DFT results

r²SCAN gives MoV2B2 (space group P4/mbm) a formation energy per atom of -0.68 eV/atom.
r²SCAN+rVV10 predicts that Rb2ZnSiS4 (space group I-42m) has a cell volume per atom of 24.1 Å³/atom.
r²SCAN+rVV10 predicts that Rb2SiI6 (space group P6_3mc) has a formation energy per atom of -0.88 eV/atom.
r²SCAN+rVV10 gives Mo3Cr3Rb2S6 (space group P-6) a maximum magnetic moment on an individual atom of 1.49 Bohr magnetons, a spontaneous magnetization of 0.00 T and a ferromagnetic stabilization energy relative to the lowest competing magnetic order of -12 meV per magnetic atom.
r²SCAN+U gives VNiK2F6 (space group Fm-3m) a ρ_calc of 3.71 g/cm^3 and a formation energy ΔEcp relative to the most competing phases of 45 meV per atom.
vdW-DF-cx gives copper(I) iodide (space group Fm-3m) a formation energy per atom of 0.06 eV/atom. As measured, CuI (F-43m) has a formation enthalpy of -67.78 kJ/mol (298 K).
r²SCAN predicts that Cr4Na3O12 (space group R3) has a formation energy per atom of -2.01 eV/atom.
r²SCAN gives Fe2CaBaO5 (space group P4/m) a ρ_calc of 5.10 g/cm^3, a formation energy ΔEcp relative to the most competing phases of 165 meV per atom and a cohesive energy of 5.30 eV/atom.
PBE predicts that BeAl2SeS3 (space group R-3m) has a formation energy per atom of -0.97 eV/atom.
PBE gives lead iodide (space group I4_1/amd) a formation energy per atom of -0.62 eV/atom. Measurements on PbI2 (P-3m1) find a formation enthalpy of -175.5 kJ/mol (standard enthalpy quoted from a thermochemical table).
r²SCAN predicts that Sr2TaVO6 (space group Fm-3m) has a maximum magnetic moment on an individual atom of 1.40 Bohr magnetons, a spontaneous magnetization of 0.00 T, an abs(P(EF)) of 0.0 % and a ferromagnetic stabilization energy relative to the lowest competing magnetic order of -32 meV per magnetic atom.
r²SCAN+D4 predicts that LuO(OH) (space group P-421m) has a formation energy per atom of -2.88 eV/atom.
r²SCAN predicts that dicalcium magnesium disilicate (space group P-1) has a ρ_calc of 3.18 g/cm^3, a formation energy ΔEcp relative to the most competing phases of 60 meV per atom and a cohesive energy of 6.11 eV/atom. Measurements on Ca2MgSi2O7 (akermanite, P-421m) find a density of 2.94 g/cm³ (from specific gravity).
r²SCAN+U gives orthorhombic W3Fe2O12 a formation energy per atom of -2.01 eV/atom.
HSE06 gives SnTh2S5 (space group Pbam) a computed band gap of 0.00 eV.
HSE06 gives ThCaF6 (space group P-6m2) a computed direct band gap of 7.66 eV.